DFT results

## Ni2GaS4 [Fd-3m]
OFR2 results
formation enthalpy: -0.51 eV/atom

## AgCdSbS4 [C2], C2 order
MACE-MPA-0 (machine-learned potential) results
remark: doubtful: it relaxed to a cell whose proportions differ from the given one's by over 8%
formation enthalpy: -0.07 eV/atom

## SnO [Pmn21]
RPA@r2SCAN results
remark: doubtful: it includes the strain energy of another functional's geometry
formation enthalpy: -1.30 eV/atom
experimental value: SnO (tetragonal, P4/nmm): formation enthalpy -286 kJ/mol

## Y4ScSb5 [I4/m]
r2SCAN meta-GGA results
formation enthalpy: -1.34 eV/atom

## NbCr6Mo [P4/mmm]
r2SCAN meta-GGA results
formation enthalpy: 0.28 eV/atom

## Sc4AsSe3 [I4/mmm]
AM05 results
formation enthalpy: -1.67 eV/atom

## CrPt9Ag2 [P4/mmm]
MACE-MPA-0 (machine-learned potential) results
formation enthalpy: -0.06 eV/atom

## Ti4Ru2CoCu [Amm2]
r2SCAN meta-GGA results
formation enthalpy: -0.49 eV/atom

## Ti2WSn [Cmcm]
r2SCAN meta-GGA results
formation enthalpy: -0.28 eV/atom

## Ca2V2Ni11Pd [I4/mmm]
SevenNet-0 (machine-learned potential) results
formation enthalpy: -0.05 eV/atom

## PdCo2PtSn2 [P3m1]
DFT (PBEsol) results
formation enthalpy: -0.13 eV/atom

## PtS [F-43m]
HSE06 hybrid DFT results
remark: doubtful: it includes the strain energy of another functional's geometry
formation enthalpy: 0.07 eV/atom
experimental value: PtS (P42/mmc): formation enthalpy -81 kJ/mol (298 K, thermochemical tables)